Q: What does r2SCAN give for the CrIrO₅ (2 0 1) surface (space group C2, #5)?
A: The γ_surf is 0.69 J/m2.

Q: What does r2SCAN give for ScSiBO₅ (space group P2₁/c, #14)?
A: The magnetic moment per atom is 0.00 Bohr magnetons per atom.

Q: What does r2SCAN give for HfTi₂C₃ (space group Immm, #71)?
A: The room-temperature resistivity is 15.3 μΩ·cm.

Q: What does r2SCAN+U give for NiO (space group Cmcm, #63)?
A: The magnetic moment per atom is 0.00 Bohr magnetons per atom.

Q: What does r2SCAN give for the LaTiO₂N (0 1 0) surface (space group Pna2₁, #33)?
A: The γ_surf is 1.30 J/m2.

Task: estimate the HSE06 result for NaLiS (space group P4/nmm, #129).
Answer: computed smallest direct gap 4.18 eV

Q: What does r2SCAN give for Rb3RhO2 (space group P41212)?
A: The formation enthalpy is -1.03 eV/atom.

Task: estimate the r2SCAN result for Nb₃N₅ (space group C2/m, #12) (spin polarisation off).
Answer: computed band gap Eg 1.65 eV

Q: What does r2SCAN+rVV10 give for Y2NiSnSe6 (space group P-31m)?
A: The average volume per atom is 29.0 Å³/atom.

Task: estimate the r2SCAN+rVV10 result for Rb2LiSc3S6 (space group P-3m1).
Answer: average volume per atom 21.8 Å³/atom

Q: What does HSE06+D3 give for TiW₂O₇ (space group P1̄, #2)?
A: The formation enthalpy is -2.30 eV/atom.

Task: estimate the r2SCAN result for Al₂Ge (space group P4/nmm, #129).
Answer: average volume per atom 17.2 Å³/atom

Task: estimate the r2SCAN result for MgTaO3 (space group Pbca).
Answer: average volume per atom 11.0 Å³/atom

Q: What does B3LYP give for KLa₄AlTi₂O₁₂ (space group P4/mmm, #123)?
A: The computed band gap Eg is 4.34 eV.

Q: What does r2SCAN give for Mn₄Fe (space group I4/m, #87)?
A: The modulus of rigidity (G) is 68 GPa and the Young's modulus (Y) is 166 GPa.

Task: estimate the r2SCAN result for Mg₂TaO₄ (space group Immm, #71).
Answer: average volume per atom 11.4 Å³/atom

Task: estimate the r2SCAN result for Co₂FeGe (space group Cmcm, #63).
Answer: formation enthalpy -0.16 eV/atom
Measurements on Co2FeGe (Fm-3m) find a formation enthalpy of -46 kJ/mol, or -0.12 eV per atom (give or take 0.022, at 298 K, by direct synthesis calorimetry).

Task: estimate the r2SCAN result for Li₂Mn₂GaTe₅ (space group P2₁, #4).
Answer: average volume per atom 30.7 Å³/atom

Q: What does r2SCAN+rVV10 give for GeSbAsSe₅ (space group C2, #5)?
A: The average volume per atom is 27.2 Å³/atom.

Q: What does r2SCAN give for YPd₄Au₇ (space group P1̄, #2)?
A: The modulus of rigidity (G) is 35 GPa and the Young's modulus (Y) is 97 GPa.

Task: estimate the r2SCAN result for Nb₃N₂ (space group P6₃/mcm, #193).
Answer: average volume per atom 12.5 Å³/atom

Q: What does HSE06 give for Tc₂ZnSi₃ (space group P4mm, #99)?
A: The computed smallest direct gap is 1.03 eV.

Q: What does r2SCAN give for Ba₂Sn₂Te (space group I4/mmm, #139)?
A: The modulus of rigidity (G) is 14 GPa and the Young's modulus (Y) is 36 GPa.

Task: estimate the r2SCAN result for Ba₅Fe₈Co₂As₁₀ (space group I4/m, #87).
Answer: K0 59 GPa